Simulation summary

PBE+D3(BJ) run on TaMoSn₂S₈ (Pmm2), +1% biaxial strain in the (010) plane finished: volume = 20.8 Å³/atom
DFT (PBEsol) run on B2 MgSc (Pm-3m) finished: volume = 22.6 Å³/atom
DFT (PBE) run on B2 RuAl (Pm-3m), +1.2% uniaxial strain along [110] finished: volume = 13.6 Å³/atom [expt.: unstrained RuAl (Pm-3m): volume = 13.39 Å³/atom (diffraction)]
DFT (PBEsol) run on CoCuAl₂ (Cmme), +3% biaxial strain in the (001) plane finished: density of states within about 0.2 eV of the Fermi level = 0.133 states/eV per atom, energy relative to the unstrained cell = 24.38 meV/atom, mean in-plane stress, positive in tension = 9.922 GPa
DFT (PBEsol) run on ordered Na₀.₅Li₀.₅Se (P6₃/mmc), on the lattice of NaLiS2 finished: computed band gap = 0.35 eV
TPSS run on MoCrSi₂ (P2₁), +1.6% biaxial strain in the (100) plane finished: density of states within about 0.2 eV of the Fermi level = 0.922 states/eV per atom
DFT (PBEsol) run on clinocervantite (SbO₂), +3% uniaxial strain along [100] finished: volume = 13.0 Å³/atom [expt.: unstrained SbO2 (C2/c): volume = 12.66 Å³/atom (diffraction)]
MACE-MPA-0 (machine-learned potential) run on HfVNb₂Si₈ (Imm2) (remark: without LO-TO splitting) finished: highest zone-center phonon = 420 cm-1
PET-MAD-S 1.6 (machine-learned potential) run on Co₃NiSi₈ (Cmmm), +1% biaxial strain in the (001) plane finished: volume = 12.7 Å³/atom
rev-vdW-DF2 run on h-BN (P6₃/mmc) (remark: doubtful) finished: hole mass (harmonic mean over directions) = 0.953 m_e
PET-OMat-S (machine-learned potential) run on YBaCuCrO₅ (P4mm) finished: bulk modulus = 103 GPa
rev-vdW-DF2 run on hexagonal GeSb₄Te₇, +3% biaxial strain in the (0001) plane, other dimensions held finished: mean distance to the nearest neighbour = 3.075 Å, shortest distance from Sb to its first shell of neighbours = 3.060 Å, longest distance from Sb to its first shell of neighbours = 3.239 Å